Simulation summary

1T-ZrS2 [P-3m1] was studied in r2SCAN (remark: without LO-TO splitting), where its highest optical phonon frequency at Γ equals 327 cm⁻¹. In the lab, it shows a highest zone-centre phonon of 335 cm⁻¹ (Raman at room temperature).
As<sub>3</sub>Sn<sub>4</sub> [R-3m] was studied in MS2 (remark: without LO-TO splitting), where its highest optical phonon frequency at Γ equals 165 cm⁻¹. As measured, As3Sn4 (R3m) has a highest zone-centre phonon of 178 cm⁻¹ (single crystal, polarized Raman).
Within r2SCAN+rVV10, tetragonal BiClO [P4/nmm] (remark: without LO-TO splitting) is found to have a highest optical phonon frequency at Γ of 487 cm⁻¹.
Within HSE06, rocksalt SSr (remark: without LO-TO splitting) is found to have a highest optical phonon frequency at Γ of 181 cm⁻¹. In experiments on SSr (Fm-3m), the zone-centre TO phonon is 185 cm⁻¹.
Within AM05, rocksalt CaS (remark: without LO-TO splitting) is found to have a highest optical phonon frequency at Γ of 223 cm⁻¹. Experiment gives it a highest zone-centre phonon of 229 cm⁻¹ (single crystal, infrared reflection).
Within BLYP, rutile F<sub>2</sub>Zn (remark: without LO-TO splitting) is found to have a highest optical phonon frequency at Γ of 471 cm⁻¹. In the lab, it shows a highest zone-centre phonon of 522 cm⁻¹ (polarized Raman scattering at room temperature).
rocksalt TeTm (4f electrons in the valence) was studied in RPBE (remark: without LO-TO splitting), where its highest optical phonon frequency at Γ equals 108 cm⁻¹. As measured, it has a zone-centre TO phonon of 115 cm⁻¹ (IR reflectivity).
Within PBE+D3, 2H-S<sub>2</sub>Sn (remark: without LO-TO splitting) is found to have a highest optical phonon frequency at Γ of 333 cm⁻¹. When S2Sn (P-3m1) is measured, the highest zone-centre phonon is 339 cm⁻¹ (single crystal, room-temperature far-infrared reflectivity).
Within PET-OMat, harmonic, on a structure that the potential relaxed and DFT didn't, perovskite CoF<sub>3</sub>K (remark: without LO-TO splitting) is found to have a highest optical phonon frequency at Γ of 391 cm⁻¹. When it is measured, the highest zone-centre phonon is 423 cm⁻¹ (at room temperature, by infrared reflectivity, on a single crystal).
Within rev-vdW-DF2, LiF [Fm-3m] (remark: without LO-TO splitting) is found to have a highest optical phonon frequency at Γ of 297 cm⁻¹. As measured, it has a highest zone-centre phonon of 305.2 cm⁻¹.
rocksalt BaO was studied in PBEsol (remark: without LO-TO splitting), where its highest optical phonon frequency at Γ equals 77 cm⁻¹. Experiment gives it a highest zone-centre phonon of 146 cm⁻¹ (infrared TO mode).
HoO<sub>4</sub>P [I4<sub>1</sub>/amd] was studied in SCAN (remark: without LO-TO splitting), where its highest optical phonon frequency at Γ equals 1063 cm⁻¹. In the lab, it shows a highest zone-centre phonon of 1055 cm⁻¹ (295 K, micro-Raman).
Within LDA, perovskite O<sub>3</sub>TiY (remark: without LO-TO splitting) is found to have a highest optical phonon frequency at Γ of 589 cm⁻¹. As measured, it has a highest zone-centre phonon of 650 cm⁻¹ (single crystal, 80 K, polarized Raman scattering).
Within HSE06, K2SO4 [Pnma] (remark: without LO-TO splitting) is found to have a highest optical phonon frequency at Γ of 1193 cm⁻¹. Experiment gives it a highest zone-centre phonon of 1146 cm⁻¹ (powder, Raman).
Mn<sub>3</sub>O<sub>4</sub> [I4<sub>1</sub>/amd] was studied in r2SCAN0 (remark: without LO-TO splitting), where its highest optical phonon frequency at Γ equals 698 cm⁻¹. In experiments on Mn3O4 (I41/amd), the highest zone-centre phonon is 660 cm⁻¹ (tetragonal spinel, single crystal, 300 K, Raman scattering).
Within r2SCAN0, layered LiCoO2 [No. 166] (remark: without LO-TO splitting) is found to have a highest optical phonon frequency at Γ of 656 cm⁻¹. Experiment gives it a highest zone-centre phonon of 594 cm⁻¹ (powder, Raman mapping).